Calculated properties

- AlZnPSe (space group R3m, No. 160), +0.8% (0001) biaxial strain: r²SCAN calculated E_g 2.5 eV
- MgCd2O3 (space group P-3m1): PBEsol B_0 147 GPa
- Li₂SiTe₃ (space group Cc, No. 9): TASK hole effective mass m_h* harmonically averaged over directions 0.630 m_0
- NiSi (space group P4/nmm, No. 129): PBEsol+DMFT calculated E_g 0.0 eV; vs experimental value: NiSi (Pnma): band gap 0 eV (a metal, no gap)
- β-Y₂Si₂O₇, +1.5% (100) biaxial strain: r2SCAN+D3(BJ) volume per atom 13 A^3/atom; vs experimental value: unstrained Y2Si2O7 (C2/m): volume 12.92 Å³/atom (280 K, diffraction)
- LuLaS₃ (space group Pnma, No. 62): r2SCAN+D3(BJ)-ATM volume per atom 24 A^3/atom
- ordered Sc₀.₂₅Ga₀.₅Al₀.₂₅N (space group R3̄m, No. 166): LDA (remark: doubtful: it includes the strain energy of another functional's geometry) formation energy from the elements -1.1 eV/atom
- MoSi (space group Pm-3m): LDA formation energy from the elements -0.2 eV/atom
- B₂NAs (space group P4̄m2, No. 115), external pressure of 5 GPa: r²SCAN lowest q = 0 optical phonon frequency ν_opt (minus sign if imaginary) 323.4 cm⁻¹
- LaCaSe₂ (space group P4/mmm, No. 123): SG4 calculated E_g 0.0 eV
- MoNb₂S₆ (space group Cm, No. 8): r2SCAN+D3(BJ) average nearest-neighbor distance around Nb (CN = 6) 2.459 Å
- ordered RuCuZn₁.₅Cd₀.₅ (space group Fmmm, No. 69), +1% (001) biaxial strain: r2SCAN+SOC calculated E_g 0.0 eV
- Zn₄Sc₃Si₂ (space group P6̄2m, No. 189): PBEsol B_0 105 GPa
- TlEr₂La (space group P4/mmm, No. 123): PBEsol (remark: doubtful) DOS within ~0.2 eV of E_F 3.796 states/eV per atom
- ZnIn2GeN4 (space group I-42m): HSE06 calculated E_g 1.5 eV
- ordered Sr₀.₅Ca₀.₅Ag (space group Fm3̄m, No. 225): r²SCAN formation energy from the elements -0.2 eV/atom
- In₂PdAgAu₂ (space group C2, No. 5): PBEsol (remark: doubtful: the cells may differ in a second way, such as a distortion that only some of them made, so their differences needn't come from the stated change) mean nearest-neighbour distance 2.881 Å, unit-cell edge length a 8.849 Å, b lattice parameter 5.043 Å, length of lattice vector c 5.583 Å, interaxial angle β in the conventional cell 121.4 degrees
- ZnBaOS (space group P6₃mc, No. 186): HSE06 volume per atom 22 A^3/atom; vs experimental value: ZnBaOS (Cmcm): volume 19.47 Å³/atom (240 K, diffraction)
- P2Se3 (space group P21/m): PET-OMAD-S (machine-learned potential) shear modulus (VRH average) 14.62 GPa, Young's modulus E in the Hill approximation 34.80 GPa, ν (Hill average) 0.190, polycrystalline P-wave velocity 2.865 km/s, transverse wave speed c_T in a polycrystalline solid 1.772 km/s, Debye temperature from elastic constants 209.8 K
- PbGa₂MgN₄ (space group I4̄2m, No. 121), using the MgGa₂SnN₄ cell parameters: r2SCANh calculated minimum direct band gap 1.696 eV
- LaAuSe2 (space group Pnnm): r²SCAN formation energy from the elements -1.5 eV/atom
- ordered GaP₀.₂₅As₀.₅Sb₀.₂₅ (space group P4̄2m, No. 111): LDA C33 113.8 GPa, C44 53.69 GPa, ν (Hill average) 0.259, Vickers hardness predicted by an empirical model 6.407 GPa, polycrystalline P-wave velocity 4.983 km/s, transverse wave speed c_T in a polycrystalline solid 2.843 km/s
- La2PTe (space group R-3m), on the lattice of La2AsTe: SevenNet-l3i5 (machine-learned potential) lowest q = 0 optical phonon frequency ν_opt (minus sign if imaginary) 80.26 cm⁻¹
- AlRh₃ (space group I4/mmm, No. 139): LDA DOS within ~0.2 eV of E_F 0.828 states/eV per atom, ⟨v_F⟩ 2.273 10⁵ m/s